K2TlPO4 (Imm2), -0.75% biaxial strain in the (001) plane
functional: MACE-MPA-0 (machine-learned potential)
mean atomic volume: 18.0 A^3/atom

C11H13ClN2O (P-1), +1% uniaxial strain along [100]
functional: r²SCAN+D3(BJ)
mean atomic volume: 9.5 A^3/atom
experiment: unstrained C11H13ClN2O (P-1): volume = 9.93 Å³/atom (296 K, diffraction)

Sb2SSeTe (No. 12), -2% biaxial strain in the (100) plane
functional: vdW-DF2
strain-induced change in total energy: 6.155 meV/atom
half-trace of the in-plane stress tensor (compression negative): -1.545 GPa

SrPtCuGe2 (No. 119)
functional: MACE-MPA-0 (machine-learned potential)
minimum optical phonon frequency ω_min at the Γ point (imaginary modes negative): 21.82 1/cm

C16F8I2 (No. 14), at 6 GPa
functional: PET-MAD-S 1.6+D3(BJ) (machine-learned potential)
remark: doubtful: it relaxed to a cell whose proportions differ from the given one's by over 8%
mean atomic volume: 12.0 A^3/atom
experiment: C16F8I2 (P21/c) at ambient pressure: volume = 15.33 Å³/atom (123 K, diffraction)

Ag2InSbSe4 (No. 66)
functional: r²SCAN
mean atomic volume: 23.1 A^3/atom

Mg2Cu3SbO6 (No. 167)
functional: LAK
remark: doubtful: it includes the strain energy of another functional's geometry
ΔHf: -1.86 eV/atom

AuAl8 (No. 139), -1.5% biaxial strain in the (100) plane
functional: WC
calculated energy band gap: 0.00 eV

ordered CdTe0.5S0.25Se0.25 (No. 8)
functional: GW (G₀W₀@HSE06)
calculated energy band gap: 1.59 eV

ordered TaVSi2As1.5P0.5 (No. 107)
functional: r²SCAN+SOC
mean atomic volume: 14.9 A^3/atom

VNi2Si (No. 11)
functional: GGA-PBEsol
mean atomic volume: 11.3 A^3/atom

La2Li3AlGa4 (No. 115)
functional: GGA-PBEsol
electronic DOS in a window of about ±0.2 eV centered on the Fermi energy: 0.615 states/eV per atom